Simulation summary

According to r2SCAN meta-GGA, orthorhombic Ga4Al4P5As3 (space group No. 25) (at p = 4 GPa) has an onset of the high-absorption region (α ≥ 10/μm) of 3.185 eV, a reflectivity at 589 nm of 28.63 %, an index of refraction at 589 nm of 3.301, a k (589 nm) of 0.040, an index of refraction at 193 nm of 1.741 and a k (193 nm) of 2.949.
According to r2SCAN meta-GGA, tetragonal NpGa3 (space group No. 123) (+1.5% strain applied along the [110] axis) (remark: not the ground state) has a density of states within about 0.4 eV of the Fermi energy of 0.595 states/eV per atom and a maximum local spin moment of 3.598 Bohr magnetons. Experiment gives unstrained NpGa3 (Pm-3m) an ordered moment of 1.5 μB (for Np, Mössbauer spectroscopy).